Calculated properties

Calculations on MgSc3Ag2 [P4/mmm] (fixed MgSc3Pd2 cell) with r2SCAN meta-GGA yield a lowest optical phonon at the zone centre (negative if imaginary) of 84.30 cm⁻¹.
With r2SCAN meta-GGA, we obtain for SrAg2O2 [P-3m1] a volume of 15.8 Å³/atom.
With rVV10, we obtain for Sc2Se2Te [R-3m] an energy of formation of -1.46 eV/atom.
Calculations on CdZnSSe [P3m1] (-1.6% biaxial strain in the (0001) plane) with DFT-LDA yield a calculated band gap of 1.04 eV. As measured, Cd0.5Zn0.5S0.5Se0.5 (wurtzite, P63mc) has a band gap of 2.45 eV (film, 300 K, optical transmission).
With DFT (PBEsol), we obtain for Ti3Ir2PdGaAl2 [Amm2] (remark: without LO-TO splitting) a top optical phonon of 367 cm-1.
Calculations on hexagonal MnCoGe [P6_3/mmc] (+1.6% isotropic strain within the (10-10) plane) with HSE06 hybrid DFT yield a calculated band gap of 0.00 eV.
Calculations on 2Ha-tantalum diselenide (uniaxial [1-100] strain of +1.6%, laterally clamped) with DFT-LDA yield a density of states within about 0.2 eV of the Fermi level of 0.849 states/eV per atom.
Calculations on Cs2MgSiTe4 [I-42m] with TPSS yield a calculated smallest direct gap of 1.818 eV.
Calculations on Pd3Pt3Ag2 [C2/m] with BEEF-vdW yield an energy of formation of -0.03 eV/atom.
With DFT (PBEsol), we obtain for CuInGe2O6 [R3] an elastic constant C33 of 232.2 GPa, an elastic constant C44 of 74.82 GPa, a Poisson's ratio (Hill average) of 0.281, a longitudinal speed of sound in a polycrystal of 6.444 km/s, a transverse speed of sound in a polycrystal of 3.556 km/s and an elastic Debye temperature of 544.1 K.
Calculations on Sc2InN3 [P2/m] with DFT (PBEsol) yield a mean distance from the In site to its 6 nearest neighbours of 2.296 Å.
With DFT-LDA, we obtain for hafnium silicate [I4_1/amd] (+2% isotropic strain within the (110) plane) an energy relative to the unstrained cell of 8.530 meV/atom and a mean in-plane stress, positive in tension of 6.783 GPa.